compound; symmetry; system; functional; remark; result; lab value
SnS; Pnma; -; CHGNet 0.3.0 (machine-learned potential); doubtful: it relaxed to a cell whose proportions differ from the given one's by over 8%; volume 26 Å³/atom; volume = 24.19 Å³/atom (diffraction)
Ba2Tl2O5; Ima2, orthorhombic; (001) in-plane biaxial strain of +1.2%; r2SCAN; -; volume 18 Å³/atom; unstrained Ba2Tl2O5 (Pnma): volume = 18.17 Å³/atom (diffraction)
Lu2Sc2S4BrCl3; Fmm2; -; r2SCAN; doubtful: it includes the strain energy of another functional's geometry; energy of mixing from LuScS2Br2 and LuScS2Cl2 in the Pmm2 structure 2.701 meV/atom; -
MgHg3Se4; I-42m, tetragonal; -; TASK; -; calculated smallest direct gap 1.040 eV; -
HfTaSi; Ima2, orthorhombic; -; LDA; doubtful: it includes the strain energy of another functional's geometry; energy of formation -0.7 eV/atom; -
Fe2CoIr6; P-31m; +4.5% biaxial strain in the (0001) plane; optB88-vdW; -; "density of states within about 0.2 eV of the Fermi level 1.135 states/eV per atom; spin polarisation near the Fermi level -8.89 %; largest spin moment on one atom 2.799 μB; energy relative to the unstrained cell 88.27 meV/atom; mean in-plane stress, positive in tension 20.58 GPa"; -
ZnCdGa4O8; C2/m; +3.6% shear strain between [001] and [010]; r2SCAN; -; "mean distance to the nearest neighbour 1.927 Å; shortest distance from Zn to its first shell of neighbours 2.046 Å; longest distance from Zn to its first shell of neighbours 2.160 Å"; -
Cd4S3Te; Cm; -1% uniaxial strain along [100]; PET-OMAD-S (machine-learned potential); without LO-TO splitting; top optical phonon 279 cm-1; -
Ba2RuBO6; Fm-3m, cubic; -; HSE06; not the ground state; net moment 0.3 μB/atom; -
ZrNb2Pt; P42/mmc, tetragonal; -; PBEsol; -; bulk modulus 197 GPa; -
SrHfCu4Al2; P-6m2, hexagonal; -; r2SCAN; -; "density 6.740 g/cm³; mean distance to the nearest neighbour 2.596 Å; lattice constant a 4.260 Å; lattice constant c 9.003 Å; mean distance from the Sr site to its 8 nearest neighbours 3.143 Å"; -
ScTaB4; P6/mmm; -; r2SCAN; -; "resistivity from phonons at 300 K (in the basal plane) 6.459 μΩ cm; resistivity from phonons at 300 K (along c) 11.11 μΩ cm; electron-phonon coupling constant λ 0.183; electrons' mean free path at 300 K 27.35 nm"; -
C7Ge4Si; P3m1, trigonal; -; PET-OMat-S (machine-learned potential); doubtful: the cell is unstable against strain in DFT; bulk modulus 120 GPa; -
SnPb4Se2Te3; R3m, rhombohedral; -; PET-OMAD-S (machine-learned potential); without LO-TO splitting; top optical phonon 141 cm-1; -
LiLu2TaO6; P21/c, monoclinic; -; DD-r2SCANH; -; calculated smallest direct gap 6.973 eV; -
IrNiCu2; Pmm2, orthorhombic; -; PBEsol+SOC; -; density of states within about 0.2 eV of the Fermi level 1.154 states/eV per atom; -